Computed values

compound, space group, system, functional, remark, result, lab value
Zn2SbTe, Amm2, -, r2SCAN, -, heat of formation -0.05 eV per atom, -
Zr2N2S, P-3m1, -1.6% uniaxial strain parallel to [0001], r2SCAN, -, mean atomic volume 14.5 Å3/atom, unstrained Zr2N2S (P-3m1): volume = 14.43 Å³/atom (diffraction)
ZrMo3Ga2C2, P3m1, -, PBEsol, -, electronic DOS in a window of about ±0.2 eV centered on the Fermi energy 0.455 states/eV per atom; isotropic shear modulus μ (Hill approximation) 106.8 GPa; VRH Young's modulus 270.0 GPa; elastic constant C11 314.7 GPa; elastic constant C12 107.0 GPa; elastic constant C13 146.9 GPa, -
γ-Ge3N4, -, +1.5% uniaxial strain parallel to [111], PBEsol, -, total (electronic + ionic) dielectric constant 16.0, Ge3N4 (phase not stated): static permittivity = 6.5 (film)
Ta2NbSi, Ama2, "biaxial ε∥ = -0.5%, (010) plane", r2SCAN, -, a-axis lattice constant 5.118 Å; b-axis lattice constant 7.215 Å; cell length c 7.144 Å; ρ_calc 12.16 g cm⁻³; mean distance to the closest neighbouring atom 2.604 Å; shortest Nb–X distance (X in the first shell) 2.512 Å, -
Sc2TiZnC, P4/mmm, -, HSE06, -, calculated energy gap 0.00 eV, -
InAl3As2SbP, Pm, -, WC, doubtful: it includes the strain energy of another functional's geometry, heat of formation -0.30 eV per atom, -
Pb2SiGe3, Cm, -, r2SCAN, without LO-TO splitting, highest phonon wavenumber at q = 0 (without LO–TO splitting) 364 cm⁻¹, -
Zn2AsI, I-42d, -, vdW-DF-C09, -, electron band mass 0.10 m0, -
SnSi4GeC4, Cm, -, HSE06, -, heat of formation 0.20 eV per atom, -
PdSb2, Fm-3m, -, HSE06, without LO-TO splitting, highest phonon wavenumber at q = 0 (without LO–TO splitting) 118 cm⁻¹, -
cubic BaSnO3, Pm-3m, -, optPBE-vdW, -, mean atomic volume 14.6 Å3/atom, volume = 13.87 Å³/atom (diffraction)
Cd5ZnTe4Se2, Cm, -, PBEsol, -, isotropic shear modulus μ (Hill approximation) 15.23 GPa; VRH Young's modulus 41.09 GPa; ω_max(Γ) of the simulation cell 196.1 cm⁻¹; Poisson's ratio from the Hill-averaged bulk and shear moduli 0.349; longitudinal sound velocity vl (polycrystalline) 3.370 km s⁻¹; transverse elastic wave velocity in the polycrystal 1.622 km s⁻¹, -
LuPd2Ag, P4/mmm, -, r2SCAN+D3(BJ)-ATM+SOC, -, heat of formation -0.75 eV per atom, -
SrCa2SSe2, Immm, "biaxial ε∥ = -3.6%, (001) plane", HSE06, without LO-TO splitting, highest phonon wavenumber at q = 0 (without LO–TO splitting) 268 cm⁻¹, -
HfZrGe2O8, I-4, -, LDA, -, longitudinal sound velocity vl (polycrystalline) 7.141 km s⁻¹; transverse elastic wave velocity in the polycrystal 3.638 km s⁻¹; θD^el 561.9 K, -
Sn2ClF5, I4mm, constrained to the Pb2ClF5 lattice, SevenNet-0 (machine-learned potential), -, lowest ω_opt(Γ) (< 0 if imaginary) -33.98 cm⁻¹, -
zinc blende AlP, -, "under biaxial strain of -2.4% in the (111) plane, other dimensions fixed", MGGAC, -, calculated energy gap 2.19 eV, unstrained AlP (F-43m): band gap = 2.45 eV (300 K)
BaCu2HfSe4, I222, -, BLYP, -, directional harmonic mean hole mass ⟨1/mh*⟩⁻¹ 0.600 m0, -
CsRb2Na3As2, R-3m, -, PBEsol, -, lowest ω_opt(Γ) (< 0 if imaginary) -30.02 cm⁻¹, -
Fe2CoSi, C2/m, -, HSE06, -, calculated energy gap 0.00 eV, -
MgCd2ZnO4, R3m, +1.8% [0001]/[11-20] shear strain, HSE06, -, lowest ω_opt(Γ) (< 0 if imaginary) 36.22 cm⁻¹, -
La2Mn2O3Te2, Immm, -, TASK, -, magnetization M 0.00 μB per atom, -
SrPbCdO2Br2, Cm, -, HSE06, -, lowest ω_opt(Γ) (< 0 if imaginary) 56.13 cm⁻¹, -
RbAgSe, P63/mmc, -, PBEsol, -, lowest ω_opt(Γ) (< 0 if imaginary) 41.71 cm⁻¹, -
CaAgAs, P63mc, -, PBEsol, -, B0 60 GPa, -
NaLi2LaP2, P-3m1, -, PET-OMat-S+D3(BJ) (machine-learned potential), -, elastic constant C44 52.64 GPa; Poisson's ratio from the Hill-averaged bulk and shear moduli 0.174; longitudinal sound velocity vl (polycrystalline) 5.785 km s⁻¹; transverse elastic wave velocity in the polycrystal 3.636 km s⁻¹; θD^el 453.7 K, -
PbSi7C8, P-4m2, -, r2SCAN, -, calculated minimum direct energy gap 1.088 eV, -
Ba3Lu2Se6, I4/mmm, -, MACE-MPA-0 (machine-learned potential), -, mean atomic volume 33.6 Å3/atom, -
InGa2BP4, Pm, on the lattice of InGa2BAs4, r2SCAN, -, mean distance to the closest neighbouring atom 2.282 Å; average distance from the P site to the atoms in its nearest-neighbour shell 2.367 Å, -
Mg2SSe, R-3m, -2% biaxial strain in the (0001) plane, r2SCAN, -, mean atomic volume 18.4 Å3/atom, -
RbSrCO3F, P-6m2, "biaxial ε∥ = +2%, (10-10) plane", PBEsol, without LO-TO splitting, highest phonon wavenumber at q = 0 (without LO–TO splitting) 1435 cm⁻¹, -